DFT results

* Bi2CuSe3Cl in C2/m, No. 12: r²SCAN+rVV10 ΔE_f -0.50 eV/atom
* MgZr2 intermetallic in R-3m, No. 166: r2SCAN ΔE_f 0.04 eV/atom
* silver tin fluoride (AgSnF6) in P-1, No. 2: HSE06 ΔE_f -2.05 eV/atom
* potassium magnesium arsenide (KMgAs) in P4/nmm, No. 129: r2SCAN ΔE_f -0.85 eV/atom
* DyFeO3 in Pnma: r²SCAN+U ΔE_f -2.90 eV/atom [observed: formation enthalpy = -1379 kJ/mol (compiled experimental thermochemistry)]
* lithium beryllium arsenide (LiBeAs) in P4/nmm, No. 129: rev-vdW-DF2 ΔE_f -0.52 eV/atom
* lanthanum platinum silicide (LaPtSi2) in Cmcm, No. 63: r2SCAN ΔE_f -1.10 eV/atom
* strontium telluride (SrTe2) in I4/mcm, No. 140: rev-vdW-DF2 ΔE_f -1.17 eV/atom
* cerium ruthenium carbide (CeRuC2) in Cmcm, No. 63: r2SCAN ΔE_f -0.31 eV/atom
* sodium ruthenium hydride (Na3RuH7) in P4_2/mnm, No. 136: HSE06 ΔE_f -0.34 eV/atom
* Tm2GeTe in R-3m, No. 166: r²SCAN+rVV10 ΔE_f -1.37 eV/atom
* LaRhGa4 in Pmma: r2SCAN ΔE_f -0.68 eV/atom
* Y4Mg3Rh2 in P2/m: r²SCAN+rVV10 ΔE_f -0.44 eV/atom
* wurtzite cadmium monoxide: r2SCAN ΔE_f -1.18 eV/atom [observed: CdO (monteponite, Fm-3m): formation enthalpy = -61.7 kcal/mol, or -1.34 eV/atom (298 K)]
* AcPt2In4 in Pnma: r2SCAN ΔE_f -0.76 eV/atom
* Sc11Ru4 intermetallic in Fm-3m, No. 225: r2SCAN ΔE_f -0.41 eV/atom
* barium niobium oxide (BaNb7O9) in P4/mmm, No. 123: PBEsol ΔE_f -2.39 eV/atom
* Mg2Hg in Pnma: r2SCAN ΔE_f -0.23 eV/atom [observed: Mg2Hg (phase not stated): formation enthalpy = -79.9 kJ/mol (298 K, Knudsen effusion mass spectrometry)]
* BaGeO3 in P-1: r2SCAN ΔE_f -2.49 eV/atom
* YTa2Ga4 intermetallic in I4/mmm, No. 139: r2SCAN ΔE_f -0.47 eV/atom
* Sc2OI3 in C2/m, No. 12: r²SCAN+rVV10 ΔE_f -2.07 eV/atom
* LaAsP4 in P2_1/m, No. 11: r²SCAN+rVV10 ΔE_f -0.67 eV/atom
* yttrium indium telluride (Y3InTe2) in Immm, No. 71: r²SCAN+rVV10 ΔE_f -1.27 eV/atom
* lithium manganese oxide (LiMn3O6) in Cm, No. 8: r2SCAN ΔE_f -2.10 eV/atom
* O3-type sodium thiochromite in R-3m, No. 166: r2SCAN ΔE_f -1.27 eV/atom
* Fe8Ga in I4/mmm: OFR2 ΔE_f -0.03 eV/atom
* barium copper germanide (BaCu2Ge) in R-3m, No. 166: r2SCAN ΔE_f -0.28 eV/atom
* Mn3Sn intermetallic in Fm-3m, No. 225: r2SCAN ΔE_f -0.02 eV/atom
* lead tin oxide (Pb3SnO8) in P3_221, No. 154: r2SCAN ΔE_f -0.84 eV/atom
* CaPd2Au4 intermetallic in I4/mmm, No. 139: PBEsol ΔE_f -0.41 eV/atom
* Er2Ni2Sn intermetallic in P4/mbm, No. 127: PBEsol ΔE_f -0.64 eV/atom
* thallium barium telluride (Tl2BaTe2) in P-3m1, No. 164: r²SCAN+rVV10 ΔE_f -1.00 eV/atom